Calculated properties

LDA gives Si2GeO6 in C2 a volume of 12.1 Å³ per atom.
PBEsol gives FeLiAs in P4/nmm (remark: doubtful) a volume of 14.2 Å³ per atom. In experiments on FeLiAs (P4/nmm), the volume is 14.94 Å³/atom (100 K, diffraction).
PBE predicts that Sn2Ag3Co3 in Pmm2 has a volume of 16.6 Å³ per atom.
r2SCAN gives Al6PAs5 in Pm a volume of 22.4 Å³ per atom.
LDA predicts that GaIn4Sb2As3 in Cm has a volume of 28.8 Å³ per atom.
r2SCAN predicts that NiSi2 in Fm-3m has a volume of 13.0 Å³ per atom. In the lab, it shows a volume of 13.17 Å³/atom (diffraction).
PBEsol predicts that HgCdBeSe3 in P3m1 has a volume of 24.3 Å³ per atom.
PBE gives α-quartz SiO2 in P3121 a volume of 13.0 Å³ per atom. In the lab, it shows a volume of 12.56 Å³/atom (diffraction).
MACE-MPA-0 (machine-learned potential) predicts that MnFe2 in P-3m1 (remark: not the ground state) has a volume of 10.8 Å³ per atom.
PET-OMat-S (machine-learned potential) gives rutile MoO2 a volume of 12.0 Å³ per atom. Experiment gives it a volume of 11.02 Å³/atom (diffraction).
MACE-MPA-0 (machine-learned potential) predicts that AlGaNAs in P3m1 has a volume of 16.7 Å³ per atom.
PBE gives Pd3Al2 in I4/mmm a volume of 14.7 Å³ per atom.
PBE predicts that ScY3O6 in R3 has a volume of 14.0 Å³ per atom.
PBE predicts that HgZnSTe in P3m1 has a volume of 28.2 Å³ per atom.
LDA gives Ag3Li in Fmmm a volume of 15.3 Å³ per atom.
SevenNet-0+D3(BJ) (machine-learned potential) predicts that cubic PbTiO3 in Pm-3m has a volume of 12.3 Å³ per atom. When PbTiO3 (P4mm) is measured, the volume is 12.68 Å³/atom (298 K, diffraction).
SevenNet-l3i5 (machine-learned potential) gives Zn7HgS8 in Pm a volume of 21.0 Å³ per atom.
PBE predicts that Bi2Sn3 in P-3m1 has a volume of 34.0 Å³ per atom.
MACE-MPA-0 (machine-learned potential) gives MgZnGeO4 in C2/m a volume of 11.6 Å³ per atom.
PBEsol predicts that Ba5CdO6 in Pmmm has a volume of 19.3 Å³ per atom.
PBE gives Al12Mo in Im-3 a volume of 16.8 Å³ per atom.
rev-vdW-DF2 gives HfZr2N3 in I4/mmm a volume of 11.9 Å³ per atom.
GFN1-xTB (tight binding) gives Si in P43212 a volume of 20.2 Å³ per atom. In experiments on Si (Fd-3m), the volume is 20.02 Å³/atom (diffraction).
PBE predicts that Sn2CuAu in P-3m1 has a volume of 21.5 Å³ per atom.